First-principles data

* cubic OsTcTi₂ (Fm3̄m, No. 225): r2SCAN+rVV10 net magnetic moment 0.00 μB/atom
* pyrochlore bismuth pyrostannate: r2SCAN+rVV10 net magnetic moment 0.00 μB/atom
* Ta10Al6B (P-31m): r2SCAN net magnetic moment 0.00 μB/atom
* tetragonal K₂Cs₂TeO₅ (P4₂/mnm, No. 136): r2SCANh net magnetic moment 0.00 μB/atom
* monoclinic Ga₄CaSrO₈ (P2₁/c, No. 14): HSE06 net magnetic moment 0.00 μB/atom
* monoclinic Pb₂Cd₂SbP₃ (C2, No. 5): r2SCAN+rVV10 net magnetic moment 0.00 μB/atom
* orthorhombic ZrAg₂Rb₂S₄ (C222, No. 21): r2SCAN+rVV10 net magnetic moment 0.00 μB/atom
* monoclinic Pd₅Te₆ (C2/m, No. 12): r2SCAN+rVV10 net magnetic moment 0.00 μB/atom
* orthorhombic V₂SrO₅ (Pmmn, No. 59): r2SCAN net magnetic moment 0.00 μB/atom
* AgGe2Te3 (C2/m): r2SCAN net magnetic moment 0.00 μB/atom
* orthorhombic Sn₇TiO₁₆ (Immm, No. 71): r2SCAN net magnetic moment 0.00 μB/atom
* rhombohedral Ca₂PCl (R3̄m, No. 166): r2SCAN net magnetic moment 0.00 μB/atom
* monoclinic TaBa₂N₃ (C2/c, No. 15): r2SCAN+rVV10 net magnetic moment 0.00 μB/atom
* rock-salt terbium monoselenide: r2SCAN+rVV10 (remark: 4f moments left out) net magnetic moment 0.00 μB/atom
* NbCo4Ga3 (Im-3m): r2SCAN net magnetic moment 0.00 μB/atom
* trigonal BaAl₂Si₂O₈ (barium aluminosilicate) (P3̄, No. 147): r2SCAN net magnetic moment 0.00 μB/atom
* Au2O3 (Fdd2): r2SCAN net magnetic moment 0.00 μB/atom
* trigonal Ga₂GeTe₂ (P3m1, No. 156): r2SCAN+D4 net magnetic moment 0.00 μB/atom
* orthorhombic Ga₃Hf₂Sc (Imm2, No. 44): r2SCAN net magnetic moment 0.00 μB/atom
* CaLa2GeO6 (R-3): HSE06 net magnetic moment 0.00 μB/atom
* monoclinic Bi₁₆Al₃₁VSb₁₆ (C2, No. 5): r2SCAN+rVV10 net magnetic moment 0.00 μB/atom
* hexagonal In₂SrAs₂ (P6₃/mmc, No. 194): r2SCANh net magnetic moment 0.00 μB/atom
* orthorhombic NiLiAsO₄ (Pnma, No. 62): r2SCAN net magnetic moment 0.00 μB/atom
* Li4Ti2V3O10 (P-1): r2SCAN+U net magnetic moment 0.00 μB/atom
* orthorhombic Bi₂SeS₂ (Pnma, No. 62): rev-vdW-DF2 net magnetic moment 0.00 μB/atom
* ScSn7O16 (Immm): r2SCANh net magnetic moment 0.00 μB/atom
* triclinic Pt₃TiS₄O₁₆ (P1, No. 1): r2SCAN net magnetic moment 0.00 μB/atom
* Fe4Ir (I4/m): r2SCAN net magnetic moment 2.41 μB/atom
* double perovskite WCoBa₂O₆: r2SCAN+U net magnetic moment 0.00 μB/atom; vs expt.: saturation moment per atom = 0.21 μB (in a saturating field, 1.6 K, pulsed-field magnetization)
* rhombohedral MnMgLa₂O₆ (R3̄, No. 148): r2SCAN+U net magnetic moment 0.00 μB/atom
* monoclinic Zn₃Co₆Fe (P2₁/m, No. 11): r2SCAN net magnetic moment 0.00 μB/atom
* rhombohedral In₂C₃N₆ (R3̄c, No. 167): r2SCAN+rVV10 net magnetic moment 0.00 μB/atom